First-principles data

formula  symmetry  case  expt.  method  result
rhombohedral Sc₈C₃Se₄O  R-3m, no. 166  neutral missing Sc atom (next to 2 C and 1 O), 32-atom cell  -  HSE06  electronic density of states near the Fermi level (within about 0.4 eV) 0.103 states/eV per atom
Ti6Al2N  Fm-3m  neutral Al vacancy, 36-atom cell, from the pure elements  -  PBEsol  formation energy 3.8 eV
scheelite-type ScVO₄  -  -  ScVO4 (I41/amd): optical gap 3.49 eV (77 K, lowest band of the luminescence excitation spectrum)  r2SCAN+D3(BJ)  computed Eg^dir 2.777 eV
Ni2AuIn  P6mm  (10-10) surface, 10.2 Å film  -  HSE06  electronic density of states near the Fermi level (within about 0.2 eV) 0.349 states/eV per atom
rhombohedral Bi₂Te₃ (bismuth telluride)  R3m, no. 160  two-dimensional (2D) nanosheet, 3 layers  -  LDA  electron effective mass 0.07 m_0
tetragonal Pb₄CdS₅ (lead cadmium sulfide)  I4/m, no. 87  (1 0 0)-oriented surface, 9.2 Å film  -  r2SCAN  ionisation energy 4.7 eV
orthorhombic ordered BaIn₃.₅Al₀.₅  C222, no. 21  Hg-on-In substitution (site 1 of 5), 1 in 21  -  HSE06  electronic density of states near the Fermi level (within about 0.4 eV) 0.253 states/eV per atom
KNa4I5  Immm  (100) surface, 6.9 Å film  -  HSE12  computed electronic band gap 4.1 eV
rhombohedral Mo₃Se₃I  R-3, no. 148  neutral missing I atom, 28-atom cell  -  PBEsol  electronic density of states near the Fermi level (within about 0.4 eV) 0.588 states/eV per atom
tetragonal CaCl₂  -  (1 0 1)-oriented surface, 3.5 Å film  -  PBEsol  ionisation energy 6.7 eV
monoclinic intermetallic YCo₄Ni₈  C2/m, no. 12  neutral missing Co atom, 26-atom cell  -  PBEsol  electronic density of states near the Fermi level (within about 0.4 eV) 1.390 states/eV per atom; degree of spin polarisation around EF -63.16 %; net magnetic moment of the simulation cell (spin only) 18.56 μ_B; largest atomic spin magnetic moment 1.633 μ_B
M'-YTaO₄  P2/c, no. 13  Sn-on-Y substitution, 1 in 4  -  PET-OMat-S (machine-learned potential)  substitution energy E_sub 6.8 eV
orthorhombic Ga₄NAs₃  Amm2, no. 38  Zn-on-Ga substitution (next to 2 N), 1 in 16  -  HSE06  substitution energy E_sub 0.1 eV
monoclinic Pb₃SSeTe  P2₁/m, no. 11  -  -  PBEsol  K0 13 GPa
orthorhombic BiNbO₄ (bismuth niobium oxide)  Cmc2₁, no. 36  (1 1 0)-oriented surface, 3.8 Å film  -  LDA  electron affinity (EA) 4.3 eV
tetragonal Ti₈CoRu₁₁Ir₄Al₈  I4mm, no. 107  -  -  rMS-RPBEl  electronic density of states near the Fermi level (within about 0.4 eV) 0.275 states/eV per atom